Formula	Space group	Method	Remark	Top optical phonon [cm-1]	observed
La4Ti3O12	R-3	DFT-HSE06	without LO-TO splitting	772	-
BiAuO2	C2/c	DFT-r2SCAN	without LO-TO splitting	622	-
corundum-type Mg4Ta2O9	P-3c1	DFT-HSE06	without LO-TO splitting	830	highest zone-centre phonon = 823 cm⁻¹ (powder, 84 K, Raman scattering)
CsCuZrSe3	Cmcm	r2SCAN+rVV10	without LO-TO splitting	232	-
MgInF5	C2/c	DFT-r2SCAN	without LO-TO splitting	595	-
orthorhombic bismuth vanadium tetraoxide	-	DFT-HSE06	without LO-TO splitting	951	BiVO4 (monoclinic fergusonite-type (scheelite-derived), C2/c): highest zone-centre phonon = 830 cm⁻¹ (single crystal, 300 K, Raman spectroscopy)
CaSi2B2O8	P-1	DFT-r2SCAN	without LO-TO splitting	1226	CaSi2B2O8 (Pnma): highest zone-centre phonon = 1175 cm⁻¹ (Raman)
MgGaO(BO3)	Pnma	DFT-HSE06	without LO-TO splitting	1477	-
BaAl4O7	Pnma	DFT-r2SCAN	without LO-TO splitting	974	-
ZrSnO4	P2/c	DFT-r2SCAN	without LO-TO splitting	749	-
wakefieldite (yttrium vanadate)	-	DFT-r2SCAN	without LO-TO splitting	913	highest zone-centre phonon = 891.1 cm⁻¹ (Raman)
La2NiO4	Cmce	r2SCAN+U	without LO-TO splitting	691	-
anduoite (ruthenium diarsenide)	-	r2SCAN+rVV10	without LO-TO splitting	306	-
double perovskite Ba2CaTeO6	-	DFT-HSE06	without LO-TO splitting	764	highest zone-centre phonon = 748 cm⁻¹ (powder, Raman)
CaLaGa3O7	P2_1	DFT-r2SCAN	without LO-TO splitting	786	-
Zn3Mo2O9	P2_1/m	DFT-HSE06	without LO-TO splitting	1010	-
CaNiSi2O6	C2/c	r2SCAN+U	without LO-TO splitting	1047	-
wolframite-type ScTaO4	P2/c	DFT-HSE06	without LO-TO splitting	840	-
ordered Ta0.5Nb0.5ON	C2/m	DFT-r2SCAN	without LO-TO splitting	950	-
Pb2WO5	C2/m	r2SCAN+U	without LO-TO splitting	945	highest zone-centre phonon = 923 cm⁻¹ (powder, Raman and infrared spectroscopy)
calcite-type GaBO3	R-3c	DFT-HSE06	without LO-TO splitting	1271	-
low quartz (silicon(IV) oxide)	-	DFT-r2SCAN	without LO-TO splitting	1164	highest zone-centre phonon = 1157 cm⁻¹ (1.5 K, infrared reflectivity fit)
Ba6Sc2Ga4O15	Cc	DFT-r2SCAN	without LO-TO splitting	728	-
monoclinic iron(III) arsenate	P2_1/c	r2SCAN+rVV10	without LO-TO splitting	945	-